Calculations on In2SiF6 (Fm-3m) with r2SCAN+rVV10 yield a volume per atom of 16.1 A^3/atom.

With LDA, we obtain for LiAlCl4 (P2/c) a TDDFT absorption depth at 30.4 nm of 325.8 nm, a TDDFT absorption depth at 58.4 nm of 11.1 nm, a TDDFT reflectance at 30.4 nm of 0.38 %, a TDDFT reflectance at 58.4 nm of 11.2 % and an optical penetration depth at 30.4 nm divided by that at 58.4 nm of 29.2.

With r2SCAN+rVV10, we obtain for tetragonal CsAuBr3 perovskite a density of 5.69 g/cm^3, a signed distance to the hull of all other phases (positive above) of -48 meV atom⁻¹ and an atomisation energy per atom of 2.83 eV atom⁻¹.

Calculations on BaHgO2 (Pnnm) with r2SCAN+rVV10 yield a volume per atom of 20.5 A^3/atom. Experimentally, BaHgO2 (P6322) has a volume of 20.59 Å³/atom (diffraction).

With r2SCAN, we obtain for BaAu2As4 (I4/mmm) (no spin) a formation enthalpy of -0.33 eV atom⁻¹.

Calculations on Pd4ZnAl3 (P4/mmm) with r2SCAN yield a density of 8.40 g/cm^3, a signed distance to the hull of all other phases (positive above) of 19 meV atom⁻¹, an atomisation energy per atom of 4.41 eV atom⁻¹ and a density of states at the Fermi level of 0.32 per eV per atom.

With HSE06, we obtain for YPaPoO6 (Cmcm) a calculated E_g^dir of 3.86 eV.

With PBEsol, we obtain for LaMg2 (P63/mmc) a ρ_el-ph (T = 300 K, lowest-resistivity direction) of 181.79 μΩ cm, a ρ_max/ρ_min over crystal directions of 1.27, a resistivity due to phonon scattering at 77 K, calculated with Ziman's formula of 43.61 μΩ cm, a phonon-limited TCR at room temperature of 0.34 % per K, a Drude relaxation time at room temperature of 4.2 fs and a PBEsol plasma energy of 2.44 eV.